Calculated properties

- triclinic Ag3AuRu2(SO4)6 (space group P-1): r²SCAN (remark: the magnetic order is undecided) largest atomic moment 0.87 μB, magnetisation 0.05 T, size of the spin polarisation at Fermi level 100 %
- monoclinic La2CeYTi2O10 (space group Pm): GGA-PBEsol bulk modulus 124 GPa
- cubic Zr3TaC4 (space group Pm-3m): r²SCAN volume 12.5 Å³ per atom
- NaSr4YAlCm(BO3)6 (space group P1): HSE calculated band gap 6.43 eV
- orthorhombic NiIn4 (space group Cmce): r2SCAN+rVV10 density 7.74 g/cm³, energy above competing phases 57 meV/atom, cohesive energy 3.17 eV/atom, states at Fermi level 0.50 per eV per atom
- GeC11F24 (space group Pc), no spin: rev-vdW-DF2 density 2.21 g/cm³
- rhombohedral AlSiS3 (space group R-3): HSE calculated least direct gap 3.44 eV
- cubic ZnV2O4 (space group Fd-3m): r²SCAN volume 10.4 Å³ per atom [lab value: volume 10.62 Å³/atom (diffraction)]